{"compound": "(1 0 0)-oriented InGa2P2Sb surface", "space_group": "I-4m2, No. 119", "system": "8.2 Å film", "method": "MACE-MPA-0 (machine-learned potential)", "surface energy σ [J m-2]": 0.5}
{"compound": "ScNbSe4", "space_group": "P2/m, No. 10", "system": "atomically thin sheet, 1 layer", "method": "rVV10", "remark": "doubtful: it includes the strain energy of another functional's geometry", "formation energy per atom [eV/atom]": -0.9}
{"compound": "Fe2PBr", "space_group": "P4mm", "method": "PBE+D3(BJ)", "formation energy per atom [eV/atom]": -0.1}
{"compound": "Al4Hf3C6", "space_group": "R-3m, No. 166", "system": "tin-on-aluminum substitution (Sn_Al) (site 1 of 2), 6.25% Sn", "method": "DFT (PBE)", "DOS near E_F (about ±0.4 eV) [states/eV per atom]": 0.126}
{"compound": "(0 1 0)-oriented PtPdSi2 surface", "space_group": "Pmc21, No. 26", "system": "18.2 Å film", "method": "revPBE", "DOS near E_F (about ±0.2 eV) [states/eV per atom]": 0.413}
{"compound": "VNbS4", "space_group": "P-6m2, No. 187", "system": "titanium-on-vanadium substitution (Ti_V), 1 in 4", "method": "PBE+D3(BJ)", "lattice parameter a [angstrom]": 3.251, "unit cell dimension c [angstrom]": 11.70, "⟨d_NN⟩ (dopant site, 6-fold coordination) [angstrom]": 2.418, "relative change in mean atomic volume [%]": 1.325}
{"compound": "Ruddlesden–Popper Ba3Zr2O7", "system": "neutral oxygen vacancy (V_O) (site 1 of 3), 24-atom cell, from the pure elements", "method": "DFT-LDA", "defect formation energy [eV]": 7.3}
{"compound": "Pb3ZrTi2O9", "space_group": "Pm, No. 6", "system": "neutral zirconium on the titanium site (Zr_Ti) (5-fold site), 30-atom cell, from the pure elements", "method": "DFT-LDA", "remark": "doubtful: it includes the strain energy of another functional's geometry", "defect formation energy [eV]": -0.9}
{"compound": "(1 0 0)-oriented CoNi2Al3 surface", "space_group": "Cmmm, No. 65", "system": "8.1 Å film", "method": "DFT (PBEsol)", "average distance from each atom to its closest neighbor [angstrom]": 2.417, "z_max − z_min of the slab's atomic positions [angstrom]": 6.328, "smallest interatomic separation [angstrom]": 2.362}
{"compound": "AuCuAl4", "space_group": "I422, No. 97", "system": "neutral aluminum on the copper site (Al_Cu), 24-atom cell, from the pure elements", "method": "DFT (PBE)", "remark": "doubtful: it includes the strain energy of another functional's geometry", "defect formation energy [eV]": 0.5}
{"compound": "3R-molybdenum diselenide", "system": "atomically thin sheet, 4 layers", "method": "HSE06@PBE", "remark": "doubtful", "IP [eV]": 5.1}
{"compound": "RuCoNi2Ge4", "space_group": "Pm", "system": "neutral Co vacancy (site 2 of 2), 32-atom cell, from the pure elements", "method": "DFT (PBEsol)", "defect formation energy [eV]": 1.1}
{"compound": "(1 1 0)-oriented Al2MnCu surface", "space_group": "P4/mmm, No. 123", "system": "4.0 Å film", "method": "optB88-vdW", "DOS near E_F (about ±0.2 eV) [states/eV per atom]": 0.531, "spin polarization ratio near the Fermi energy [%]": -30.18, "largest atomic spin magnetic moment [Bohr magnetons]": 3.182}
{"compound": "SnSiO4", "space_group": "Cmmm", "system": "neutral O vacancy (4-fold site), 24-atom cell, from the pure elements", "method": "r2SCAN meta-GGA", "remark": "doubtful: a label or description may not fit the structure that was computed", "defect formation energy [eV]": 4.0}
{"compound": "Ta2AsP", "space_group": "Imm2", "system": "(010) surface, 8.5 Å film", "method": "DFT (PBEsol)", "average distance from each atom to its closest neighbor [angstrom]": 2.512, "z_max − z_min of the slab's atomic positions [angstrom]": 7.074, "smallest interatomic separation [angstrom]": 2.445}
{"compound": "LaY4N5", "space_group": "R-3m, No. 166", "system": "selenium-on-nitrogen substitution (Se_N) (site 2 of 3), 1 in 15", "method": "DFT (PBE)", "lattice parameter a [angstrom]": 3.564, "unit cell dimension c [angstrom]": 43.83, "⟨d_NN⟩ (dopant site, 6-fold coordination) [angstrom]": 2.723, "relative change in mean atomic volume [%]": 3.722}
{"compound": "AlP", "system": "(110) film, about 8 Å thick, with Sb for the outermost P", "method": "DFT (PBE)", "IP [eV]": 4.3}
{"compound": "In4PAs2Sb", "space_group": "Pmm2, No. 25", "method": "DFT (PBEsol)", "lattice parameter a [angstrom]": 4.341, "b-axis lattice constant [angstrom]": 8.717, "unit cell dimension c [angstrom]": 6.127, "crystal density [g/cc]": 5.457, "average distance from each atom to its closest neighbor [angstrom]": 2.617, "mean nearest-neighbour (NN) distance of indium for a coordination number of 4 [angstrom]": 2.663}
{"compound": "Mo4Se7Te", "space_group": "P3m1", "system": "neutral Se vacancy (site 5 of 7), 36-atom cell, from the pure elements", "method": "vdW-DF-C09", "remark": "doubtful: it includes the strain energy of another functional's geometry", "defect formation energy [eV]": 3.1}
{"compound": "(0 0 1)-oriented NaCl-type thallous bromide surface", "system": "6.8 Å film", "method": "SevenNet-l3i5 (machine-learned potential)", "surface energy σ [J m-2]": 0.0}
{"compound": "Zr8S12TeSe3", "system": "sheet", "method": "DFT (PBEsol)", "hole effective mass (harmonic mean over directions) [m_0]": 0.192, "E_mix (reference: Zr2S3Se and Zr2S3Te sheets of the same type) [meV per atom]": 0.934}
{"compound": "yuanjiangite (AuSn)", "system": "bismuth-on-tin substitution (Bi_Sn), 1 in 16", "method": "MACE-MPA-0 (machine-learned potential)", "substitution energy [eV]": 0.2}
{"compound": "LaCuOSe", "space_group": "P4/nmm", "system": "Zr substituting for La, 1 in 8", "method": "RPBE", "remark": "doubtful: it includes the strain energy of another functional's geometry", "substitution energy [eV]": 2.4}
{"compound": "orthorhombic ZnGeN2", "space_group": "Pna21", "system": "(100) surface, 10.9 Å film", "method": "DFT (PBE)", "calculated band gap [eV]": 1.2, "expt.": "bulk ZnGeN2 (Pna21): band gap 3.42 eV (powder)"}
{"compound": "YB2", "system": "(11-20) film, about 12 Å thick, with Hf for the outermost Y", "method": "PBE+rVV10L", "DOS near E_F (about ±0.2 eV) [states/eV per atom]": 0.457}
{"compound": "MgSnBi2", "space_group": "R3m, No. 160", "system": "neutral magnesium on the tin site (Mg_Sn), 28-atom cell", "method": "PBE+D3(BJ)", "remark": "doubtful", "DOS near E_F (about ±0.4 eV) [states/eV per atom]": 0.342}
{"compound": "Al2PAs", "space_group": "R3m, No. 160", "system": "neutral hydrogen in an interstitial position (H_i), 28-atom cell", "method": "DFT (PBEsol)", "largest displacement of a host atom [angstrom]": 0.864}
{"compound": "ZnSe", "system": "(11-20) film, about 8 Å thick, with Te for the outermost Se", "method": "DFT-LDA", "IP [eV]": 5.8}
{"compound": "CuZn2InSe4", "space_group": "I-42m, No. 121", "method": "HSE06+D3(BJ)-ATM", "calculated largest gap near E_F [eV]": 1.450, "calculated ε(lowest unoccupied) − ε(highest occupied) [eV]": 1.450}
{"compound": "NiPt3GeSi3", "space_group": "Pm, No. 6", "method": "DFT (PBE)", "DOS near E_F (about ±0.4 eV) [states/eV per atom]": 0.286, "alloy formation enthalpy from the Pm parent compounds Ni4GeSi3 and Pt4GeSi3 [meV per atom]": -0.933}
{"compound": "(0 1 0)-oriented TaMo surface", "space_group": "Cmmm, No. 65", "system": "11.7 Å film", "method": "DFT (PBE)", "calculated band gap [eV]": 0.0}
{"compound": "B2 HfRu", "method": "vdW-DF-cx", "V/N [Å³/atom]": 17, "expt.": "volume 16.77 Å³/atom (diffraction)"}